Simulation summary

ZrSnS4 in P-4m2; PET-MAD-S 1.6 (machine-learned potential); atomic volume: 22 Å³/atom
NiMnSb in I-4m2; DFT-LDA (remark: not the ground state); magnetic moment: 0.0 Bohr magnetons per atom [expt.: NiMnSb (C1b, F-43m): saturation moment per atom = 1.3 μB]
TiTaSi4 in P21/m, P21/m order with 67% unlike pairs; DFT-LDA; lattice parameter along the a axis: 6.992 Å; lattice parameter b: 3.557 Å; cell length c: 7.019 Å; ρ: 6.704 g/cm3; nearest-neighbor distance averaged over all atoms: 2.485 Å; β angle of the conventional unit cell: 104.5 deg
Ni8In3Bi in P-6m2, at 1.5 GPa; DFT (PBEsol); density of states within about 0.4 eV of the Fermi energy: 0.751 states/eV per atom
antiperovskite ZnCo3C, spins ferromagnetic; DFT (PBEsol); atomic volume: 10 Å³/atom
trigonal Pd5NiTe6 in P-3m1, trigonal, -2.25% uniaxial strain along [0001]; DFT (PBEsol); density of states within about 0.4 eV of the Fermi energy: 0.588 states/eV per atom
trigonal Hg3SeTe2 in P3m1, trigonal, on the lattice of Cd3SeTe2; r2SCAN meta-GGA; calculated band gap: 0.0 eV
rhombohedral MnPSe3 in R-3, rhombohedral; rev-vdW-DF2 (remark: not the ground state); ρ: 4.754 g/cm3; nearest-neighbor distance averaged over all atoms: 2.326 Å; lattice parameter along the a axis: 6.308 Å; cell length c: 19.63 Å; mean bond length between the Mn site and its 6 nearest neighbours: 2.662 Å [expt.: a = 6.387, c = 19.996 Å (rhombohedral layered van der Waals, hexagonal setting, diffraction)]
tetragonal AgCu11Al4 in P-4m2, tetragonal, at 6 GPa; PBEsol+D3(BJ); density of states within about 0.4 eV of the Fermi energy: 0.293 states/eV per atom
rhombohedral AlCrO3 in R3c, rhombohedral; DFT (PBE); magnetic moment: 0.6 Bohr magnetons per atom
tetragonal ordered Hf0.5Zr0.5O2 in I41/a, tetragonal, +4.5% shear strain between [110] and [001]; DFT (PBE); strain energy: 0.970 meV/atom; shear stress component: 0.541 GPa
triclinic BaCr2V2O8 in P1, triclinic; PBE+U; heat of formation: -2.6 eV atom⁻¹
Sb2Te3, two-dimensional (2D) nanosheet, -0.5% biaxial strain in its plane; PBE+D3(BJ); strain energy: 0.423 meV/atom; mean in-plane stress (σxx + σyy)/2 (negative in compression): -0.407 N/m
monoclinic KLaC2O6 in Cm, monoclinic, +3% biaxial strain in the (001) plane; PET-MAD-S 1.6 (machine-learned potential); atomic volume: 14 Å³/atom
face-centered cubic Pd; DFT (PBEsol); density of states within about 0.2 eV of the Fermi energy: 2.233 states/eV per atom; average band velocity magnitude at EF: 2.965 10⁵ m/s; G_VRH: 52.71 GPa; E_VRH: 145.7 GPa; elastic stiffness constant C11: 245.2 GPa; elastic stiffness constant C12: 185.5 GPa [expt.: shear modulus = 44 GPa (ultrasonic pulse-echo overlap), Young's modulus = 113 GPa (fcc), C11 = 227.1 GPa (single crystal, 300 K), C12 = 176 GPa (cubic, single crystal)]
cubic LiIn in Pm-3m, cubic; PBE+D3(BJ) (remark: doubtful: it includes the strain energy of another functional's geometry); heat of formation: -0.3 eV atom⁻¹
orthorhombic Fe3Co4PtPd4 in Pmm2, orthorhombic, -2.25% biaxial strain in the (010) plane, other dimensions held; DFT (PBEsol); magnetic moment: 1.4 Bohr magnetons per atom
trigonal ordered WS1.75Se0.25 in P3m1, trigonal, +3.6% shear strain between [1-100] and [0001]; PBE+D3(BJ); nearest-neighbor distance averaged over all atoms: 2.417 Å; min. S–1NN distance: 2.401 Å; maximum first-shell bond length around sulfur: 2.413 Å
trigonal RuCoNiGe6 in P3m1, trigonal; MACE-MPA-0 (machine-learned potential) (remark: without LO-TO splitting); highest phonon wavenumber at q = 0 (without LO–TO splitting): 222 cm⁻¹
tetragonal KLaSn2O6 in I-42m, tetragonal; MACE-MPA-0 (machine-learned potential); heat of formation: -2.2 eV atom⁻¹
tetragonal Ti2CO2 in I-4m2, tetragonal, at 12 GPa; DFT (PBEsol); volume strain εV: -12.84 %
In2GaAlO6 in P-6m2, -1.5% biaxial strain in the (0001) plane; HSE06@PBE; calculated lowest direct bandgap: 3.946 eV
orthorhombic AgO2 in Cmcm, orthorhombic; SevenNet-l3i5 (machine-learned potential) (remark: doubtful: it includes the strain energy of another functional's geometry); heat of formation: 0.5 eV atom⁻¹
tetragonal ZnPbO2 in P4mm, tetragonal, +1.6% uniaxial strain along [110]; rev-vdW-DF2; mean ε_trans: -0.747 %
rhombohedral Ga3PO7 in R3m, rhombohedral, +3% biaxial strain in the (0001) plane; PET-OMAD-S (machine-learned potential); atomic volume: 12 Å³/atom [expt.: unstrained Ga3PO7 (R3m): volume = 11.06 Å³/atom (293 K, diffraction)]
In6AlP3Sb4 in R3m; DFT (PBEsol) (remark: without LO-TO splitting); highest phonon wavenumber at q = 0 (without LO–TO splitting): 316 cm⁻¹
cubic Ni2CuSn in F-43m, cubic; r²SCAN+rVV10; density of states within about 0.2 eV of the Fermi energy: 0.534 states/eV per atom; average band velocity magnitude at EF: 6.428 10⁵ m/s
rhombohedral LuNiFeO4 in R3m, rhombohedral, +3.6% biaxial strain in the (0001) plane, other dimensions held; DFT (PBE); maximum atom-resolved spin moment: 3.756 μB; avg. in-plane stress (+ = tension): 8.639 GPa
Si3Ge3N8 in R3, +4.5% uniaxial strain along [0001]; DFT (PBEsol); mean ε_trans: -0.911 %
rhombohedral RhCu in R-3m, rhombohedral; DFT (PBE); density of states within about 0.2 eV of the Fermi energy: 1.407 states/eV per atom; average band velocity magnitude at EF: 3.268 10⁵ m/s; ΔE (vs. Pmma phase): -49.66 meV/atom
rhombohedral TiMg in R-3m, rhombohedral; DFT (PBEsol); average band velocity magnitude at EF: 2.759 10⁵ m/s
marcasite-type OsP2, +2% uniaxial strain along [100], other dimensions held; r2SCAN meta-GGA; lowest optical phonon frequency at Γ (imaginary shown as negative): 151.3 cm⁻¹